Calculated properties

According to SCAN, YB6 (Pm-3m) has a bulk modulus K of 182 GPa. Experimentally, it has a bulk modulus of 165.9 GPa (cubic CaB6-type, 300 K, synchrotron X-ray diffraction in diamond anvil cell).
At the BEEF-vdW, Reuss's bound, as under hydrostatic pressure level, diopside (MgCaSi₂O₆) (C2/c, monoclinic) shows a bulk modulus K of 95 GPa. When it is measured, the bulk modulus is 111.8 GPa (pyroxene, 300 K, isothermal).
According to PBE+D3, zinc-blende GaP (F-43m) has a bulk modulus K of 84 GPa. Measurements on it find a bulk modulus of 88.7 GPa (zincblende).
According to r²SCAN+rVV10, Reuss's bound at 300 K, galena (PbS) (Fm-3m) has a bulk modulus K of 56 GPa. Measurements on it find a bulk modulus of 59.3 GPa (galena).
At the RPBE level, AlGdO₃ perovskite (Pnma, orthorhombic) shows a bulk modulus K of 171 GPa. Measurements on AlGdO3 (Pnma) find a bulk modulus of 191 GPa (orthorhombic perovskite, single crystal, single-crystal XRD).
At the DFT-LDA level, 1T-TiSe₂ shows a bulk modulus K of 49 GPa.
At the PET-OMAD, Reuss's bound at 300 K, on a structure that the potential relaxed and DFT didn't level, smithsonite (ZnCO₃) (R3̄c, rhombohedral) shows a bulk modulus K of 109 GPa. In the lab, it shows a bulk modulus of 124 GPa.
At the optB86b-vdW level, crocoite (CrPbO₄) shows a bulk modulus K of 51 GPa. When it is measured, the bulk modulus is 57 GPa (powder, 295 K, X-ray diffraction in a diamond cell).
According to PET-OMat, Reuss's bound at 300 K, on a structure that the potential relaxed and DFT didn't, orthorhombic perovskite MgNaF₃ has a bulk modulus K of 61 GPa. In experiments on it, the bulk modulus is 75.7 GPa (orthorhombic perovskite, 298 K, adiabatic, isotropic average).
According to DFT (PBEsol), SnTi₂C MAX phase has a bulk modulus K of 149 GPa. When SnTi2C (P63/mmc) is measured, the bulk modulus is 152 GPa (MAX phase).
According to r²SCAN0, GaSb has a bulk modulus K of 59 GPa. Experiment gives it a bulk modulus of 55 GPa (crystalline).
At the rVV10 level, W shows a bulk modulus K of 300 GPa. When it is measured, the bulk modulus is 323.2 GPa (bcc).
At the MS2 level, rocksalt LiBr shows a bulk modulus K of 32 GPa. Experimentally, LiBr (Fm-3m) has a bulk modulus of 23.8 GPa (rocksalt, 293 K).
According to r²SCAN+rVV10, Reuss's bound, as under hydrostatic pressure, dolomite CaMg(CO3)2 (R-3) has a bulk modulus K of 98 GPa. Experimentally, it has a bulk modulus of 94.9 GPa (dolomite, single crystal, 298 K, adiabatic).
According to B3LYP, gillespite I (FeBaSi₄O₁₀) has a bulk modulus K of 85 GPa. Measurements on it find a bulk modulus of 62 GPa (gillespite I (tetragonal), single crystal, isothermal, static compression).
At the optB86b-vdW level, wurtzite CdS (P6₃mc, hexagonal) shows a bulk modulus K of 58 GPa. When it is measured, the bulk modulus is 62 GPa.
At the r²SCAN+rVV10, Reuss's bound, as under hydrostatic pressure level, galenobismutite (Bi₂PbS₄) shows a bulk modulus K of 26 GPa. When it is measured, the bulk modulus is 43.9 GPa (galenobismutite, single crystal, single-crystal X-ray diffraction).
According to optB86b-vdW, SnMn₃ (P6₃/mmc, hexagonal) has a bulk modulus K of 123 GPa. Experiment gives SnMn3 (P63/mmc) a bulk modulus of 64.5 GPa (hexagonal kagome, antiferromagnetic, single crystal, 300 K, resonant ultrasound spectroscopy).
According to revPBE+D3, skutterudite CoAs3 (Im-3) has a bulk modulus K of 130 GPa. In the lab, CoAs3 (Im-3) shows a bulk modulus of 101 GPa (skutterudite).
According to r²SCAN, Reuss's bound, as under hydrostatic pressure, zircon-type TbPO₄ has a bulk modulus K of 148 GPa.
According to HSE06 hybrid DFT, rutile MgF₂ (P4₂/mnm, tetragonal) has a bulk modulus K of 101 GPa. Experimentally, MgF2 (P42/mnm) has a bulk modulus of 101.6 GPa (rutile, isothermal, converted from adiabatic, ultrasonic).
At the MS2 level, ZnO shows a bulk modulus K of 153 GPa. In experiments on ZnO (P63mc), the bulk modulus is 139.4 GPa (adiabatic).
According to r2SCAN meta-GGA, mullite-type Ga₄Bi₂O₉ has a bulk modulus K of 104 GPa. When Ga4Bi2O9 (Pbam) is measured, the bulk modulus is 102 GPa (synchrotron powder XRD in diamond anvil cell).
According to rev-vdW-DF2, cubic AlP has a bulk modulus K of 84 GPa. When AlP (F-43m) is measured, the bulk modulus is 95 GPa.